{"formula": "PtAu2Fe4", "sg": "Cmmm", "xc": "MS-B86bl", "calculated VBM–CBM gap [eV]": 0.00}
{"formula": "Co2Cu2NiAl5", "sg": "P-1", "xc": "HSE", "density of electronic states g(E) within roughly 0.4 eV on either side of the Fermi level [states/eV per atom]": 0.327}
{"formula": "C6H18Cl4P2Si", "sg": "P2_1/c", "case": "under 2 GPa pressure", "xc": "r2SCAN+rVV10", "calculated direct band gap [eV]": 4.928}
{"formula": "K5AgO2Te", "sg": "P4/mmm", "xc": "AM05", "volume per atom [Å3/atom]": 30.2}
{"formula": "MgCu2WN4", "sg": "I-42m", "case": "uniaxial [100] strain of -3%", "xc": "PET-MAD-S 1.6 (machine-learned potential)", "total energy per atom referenced to zero strain [meV atom⁻¹]": 2.793, "longitudinal stress in uniaxial tension (+) or compression (−) [GPa]": -2.531}
{"formula": "Mg2LaTaO6", "sg": "R-3", "case": "under 7.5 GPa pressure", "xc": "GGA-PBEsol", "absorption edge at α = 10 μm⁻¹ [eV]": 4.547, "optical reflectance for 589 nm light [%]": 14.17, "n at 589 nm": 2.208, "k (589 nm)": 0.000, "n at 193 nm": 2.219, "k (193 nm)": 1.222}
{"formula": "NiCo6Ag", "sg": "P4/mmm", "xc": "GGA-PBEsol", "calculated VBM–CBM gap [eV]": 0.00}
{"formula": "Cd2Zn5S4Se3", "sg": "R3m", "xc": "HSE", "volume per atom [Å3/atom]": 22.8}
{"formula": "hafnium sesquioxide", "sg": "C2/m", "xc": "HSE", "calculated VBM–CBM gap [eV]": 0.00}
{"formula": "Ti3Rh", "sg": "Cmcm", "xc": "LDA", "formation enthalpy [eV/atom]": -0.48}
{"formula": "SrMnAs", "sg": "P4/nmm", "case": "under 4.5 GPa pressure", "xc": "HSE", "remark": "doubtful: it relaxed to a cell whose proportions differ from the given one's by over 8%", "density of electronic states g(E) within roughly 0.2 eV on either side of the Fermi level [states/eV per atom]": 0.255, "spin polarization around the Fermi energy [%]": -95.55, "VRH shear modulus G [GPa]": 40.96, "Hill-averaged Young's modulus [GPa]": 100.5, "elastic tensor component C11 [GPa]": 127.4, "elastic tensor component C12 [GPa]": 43.47}
{"formula": "CaCoGe", "sg": "Pnma", "case": "under 6 GPa pressure", "xc": "HISS", "calculated VBM–CBM gap [eV]": 0.00}
{"formula": "UNi2Si2", "sg": "P4/nmm", "xc": "PET-OMat-S (machine-learned potential)", "formation enthalpy [eV/atom]": -0.60}
{"formula": "WMoRuNi", "sg": "Pmm2", "xc": "AM05", "formation enthalpy [eV/atom]": 0.04}
{"formula": "Na4TiVF10", "sg": "C2/m", "xc": "r²SCAN", "magnetic moment [μB/atom]": 0.19}
{"formula": "La3Zn2In4", "sg": "C2/m", "xc": "vdW-DF3-opt1", "density of electronic states g(E) within roughly 0.2 eV on either side of the Fermi level [states/eV per atom]": 0.699}
{"formula": "calcium-ferrite-type CaGa2O4", "sg": "Pnma", "xc": "SevenNet-0 (machine-learned potential)", "volume per atom [Å3/atom]": 10.7, "observed": "CaGa2O4 (P21/c): volume = 13.29 Å³/atom (diffraction)"}
{"formula": "Sn2Ge2SeTe3", "sg": "Pm", "case": "+1.6% uniaxial strain along [010], other dimensions held", "xc": "rev-vdW-DF2", "remark": "doubtful", "electron effective mass [m_e]": 0.19}
{"formula": "NbW2MoS8", "sg": "Pmm2", "case": "shear strain of +3.6% between the [001] and [100] directions", "xc": "TASK", "density of electronic states g(E) within roughly 0.4 eV on either side of the Fermi level [states/eV per atom]": 0.248}
{"formula": "WTi2Se6", "sg": "P-31m", "xc": "r²SCAN", "optical reflectance for 589 nm light [%]": 47.70, "n at 589 nm": 3.101, "k (589 nm)": 2.627, "n at 193 nm": 1.340, "k (193 nm)": 1.371}
{"formula": "Cu2HgGeSeS2Te", "sg": "Cm", "xc": "r²SCAN", "calculated direct band gap [eV]": 0.171}
{"formula": "ruthenium oxide", "sg": "C2/m", "case": "(001)-plane biaxial strain: -0.5%", "xc": "GFN1-xTB (tight binding)", "volume per atom [Å3/atom]": 11.1, "observed": "unstrained RuO2 (P42/mnm): volume = 10.46 Å³/atom (diffraction)"}
{"formula": "TiHf2S3Se3", "sg": "R3", "xc": "B1WC", "calculated VBM–CBM gap [eV]": 1.08}
{"formula": "Cd3Hg5S4Se4", "sg": "P3m1", "xc": "Stillinger-Weber (force field)", "compression modulus [GPa]": 59}
{"formula": "OsInO4", "sg": "P2_1/c", "xc": "GGA-PBEsol", "remark": "doubtful", "volume per atom [Å3/atom]": 11.8}
{"formula": "CaO4", "sg": "C2/c", "xc": "r²SCAN", "formation enthalpy [eV/atom]": -1.08}
{"formula": "Na4TeO5", "sg": "I4", "xc": "HSE", "calculated direct band gap [eV]": 3.814}
{"formula": "ordered Cd0.25Zn0.75Se", "sg": "P-4m2", "xc": "GGA-PBEsol", "lattice parameter along the a axis [Å]": 4.053, "c [Å]": 11.57, "mass density [g/cm3]": 5.454, "average nearest-neighbor distance ⟨d_NN⟩ [Å]": 2.470}
{"formula": "ScTiPt", "sg": "P-62m", "xc": "BEEF-vdW", "remark": "doubtful: it includes the strain energy of another functional's geometry", "formation enthalpy [eV/atom]": -0.79}
{"formula": "KPbF3", "sg": "Pm-3m", "xc": "TPSS", "calculated VBM–CBM gap [eV]": 3.13}
{"formula": "PbSnZnSe3", "sg": "I4mm", "xc": "LDA", "remark": "doubtful: it includes the strain energy of another functional's geometry", "formation enthalpy [eV/atom]": -0.36}
{"formula": "titanium(II) selenide", "sg": "Pnma", "case": "-3.6% biaxial strain parallel to (001), zero out-of-plane strain", "xc": "GGA-PBEsol", "density of electronic states g(E) within roughly 0.2 eV on either side of the Fermi level [states/eV per atom]": 0.494, "total energy per atom referenced to zero strain [meV atom⁻¹]": 40.75, "average of the two in-plane principal stresses (tension taken as positive) [GPa]": -11.33}